| Compound | Symmetry | Case | Theory | Remark | Result | lab value |
|---|---|---|---|---|---|---|
| C49 Si<sub>2</sub>Ti | #63 | (001)-oriented surface, film thickness 7.1 Å | DFT (LDA) | - | surface energy 1.96 J/m2 | - |
| CoFe<sub>2</sub> | #69 | (100)-oriented surface, film thickness 7.0 Å | DFT-PBEsol | - | work function 4.04 eV | - |
| AgAl<sub>2</sub>Cu | #160 | - | DFT-PBE | - | lattice constant a 2.886 Å; lattice constant c 25.94 Å | - |
| Al3GaAs4 | P-43m | - | DFT-PBE | - | energy of mixing from AlAs and GaAs in the F-43m structure 2.620 meV/atom | - |
| C<sub>2</sub>TiV | #123 | (110)-oriented surface, film thickness 16.8 Å | DFT-PBEsol | - | surface energy 1.55 J/m2 | - |
| Cl<sub>2</sub>Fe | #166 | free-standing 2D crystal, 3 ML | rev-vdW-DF2 | - | work function 5.69 eV | - |
| AlGaAs2 | P3m1 | (11-20) surface, 4.0 Å film | PBE+D3(BJ) | - | ionization energy 5.51 eV | - |
| GePt<sub>2</sub>Si | #11 | (010)-oriented surface, film thickness 3.7 Å | PET-OMat-S (machine-learned potential) | - | surface energy 0.81 J/m2 | - |
| Ge<sub>2</sub>Pd<sub>2</sub>Sr | #139 | (100)-oriented surface, film thickness 8.7 Å | DFT (r2SCAN) | - | work function 3.84 eV | - |
| tetragonal O<sub>2</sub>Zr | - | (100)-oriented surface, film thickness 9.0 Å | DFT (LDA) | doubtful: it includes the strain energy of another functional's geometry | surface energy 1.77 J/m2 | O2Zr (tetragonal, P42/nmc): mean surface energy = 0.9 J/m² (powder, nanostructure, surface enthalpy, nanocrystalline, area from XRD crystallite size, oxide melt solution calorimetry) |
| LiPt | - | (11-20) film, about 8 Å thick, with In for the outermost Li | DFT-PBEsol | - | work function 4.36 eV | - |
| CaCo<sub>4</sub>MgS<sub>8</sub> | #216 | - | DFT (LDA) | doubtful | hole mass (harmonic mean over directions) 1.667 m_e | - |
| CoRuSi<sub>2</sub> | - | thin (100)-oriented layer, about 9 Å thick, with iridium in place of the outermost ruthenium | DFT-PBE | - | mean distance to the nearest neighbour 2.315 Å; height between the outermost atoms 8.161 Å; distance from a replaced site to the nearest atom of the rest of the film 2.319 Å | - |
| GaO<sub>3</sub>Sc | #148 | - | r2SCAN+rVV10 | - | highest zone-centre vibration of the computed cell 683.9 cm⁻¹ | - |
| Al<sub>2</sub>As<sub>2</sub>GaIn<sub>5</sub>P<sub>6</sub> | #8 | - | DFT-PBE | - | mean distance from Ga to its 4 nearest neighbours 2.432 Å; mean distance from In to its 4 nearest neighbours 2.576 Å | - |
| CuPdSn<sub>2</sub> | #58 | (010)-oriented surface, film thickness 3.5 Å | RPBE | doubtful: it includes the strain energy of another functional's geometry | surface energy 0.64 J/m2 | - |
| BaO<sub>6</sub>SnSrTi | #82 | - | rigid-ion Morse (force field) | doubtful: the cell and its end members may not have kept one structure | energy of mixing from Sr2TiSnO6 and Ba2TiSnO6 in the I4/m structure 4.222 meV/atom | - |
| CNNbTi | #123 | neutral N antisite on the C site (N<sub>C</sub>), relative to the pure elements, supercell of 32 atoms | MACE-MPA-0 (machine-learned potential) | - | formation energy -1.06 eV | - |
| CaF2-type CoSi<sub>2</sub> | - | (111)-oriented surface, film thickness 9.2 Å | DFT-PBE | doubtful: it includes the strain energy of another functional's geometry | surface energy 1.50 J/m2 | - |
| Co<sub>2</sub>Fe<sub>2</sub>NiPt | #123 | (110)-oriented surface, film thickness 6.1 Å | DFT-PBE | - | net magnetic moment 1.80 μB/atom | - |
| CGeSi<sub>2</sub> | #160 | - | DFT-PBEsol | - | density of states within about 0.2 eV of the Fermi level 0.240 states/eV per atom; mean Fermi velocity 8.315 10⁵ m/s | - |
| orthorhombic MgN<sub>2</sub>Si | #33 | - | MACE-MPA-0 (machine-learned potential) | - | formation energy -1.24 eV/atom | - |
| IrRu | #123 | (110)-oriented surface, film thickness 3.8 Å | DFT (LDA) | - | density of states within about 0.2 eV of the Fermi level 1.905 states/eV per atom | - |
| Al<sub>2</sub>AsGa<sub>2</sub>P<sub>3</sub> | #8 | - | DFT-PBE | - | volume 21.6 Å³/atom | - |
| ilmenite-type MnSnO3 | R-3 | - | DFT-PBE | - | lattice constant a 5.419 Å; lattice constant c 14.65 Å | a = 5.359, c = 14.505 Å (diffraction) |
| GeHf<sub>2</sub> | #140 | neutral Hf vacancy (V<sub>Hf</sub>), supercell of 24 atoms | DFT-PBE | - | density of states within about 0.4 eV of the Fermi level 0.646 states/eV per atom | - |
| SSeW | #12 | free-standing 2D crystal, 2 ML | r2SCAN+D3(BJ) | - | ionization energy 5.27 eV | - |
| matlockite-type BaFBr | P4/nmm | Te substituting for Br, 25% Te | DFT-PBEsol | - | net spin moment of the cell 1 μB; largest spin moment on one atom 0.399 μB | - |
| PbZn | #221 | (110)-oriented surface, film thickness 15.5 Å | DFT-PBEsol | doubtful: it includes the strain energy of another functional's geometry | surface energy 0.47 J/m2 | - |
| Al<sub>2</sub>PSb | #160 | - | PBE0@PBE | - | calculated band gap 1.75 eV | - |
| BaPI | Cc | - | DFT-PBE | - | shortest distance between two atoms 2.631 Å | - |
| Ge<sub>3</sub>I<sub>8</sub>Sn | #166 | - | rVV10 | - | density 4.918 g/cm³; mean distance to the nearest neighbour 3.081 Å; lattice constant a 8.712 Å; lattice constant c 20.84 Å; mean distance from Ge to its 6 nearest neighbours 3.072 Å; mean distance from Sn to its 6 nearest neighbours 3.192 Å | - |